MgNiSn (Pnma, #62) | r2SCAN meta-GGA | volume: 17.6 Å³ per atom
Na3WO4Cl (P4/nmm) | r2SCAN meta-GGA | volume: 16.4 Å³ per atom; vs experiment: volume 16.83 Å³/atom (293 K, diffraction)